Simulation summary

rock-salt lead selenide (at 4 GPa) was studied in HSE06, where its V/N equals 27.5 Å³/atom. As measured, PbSe (Fm-3m) at ambient pressure has a volume of 28.67 Å³/atom (298 K, diffraction).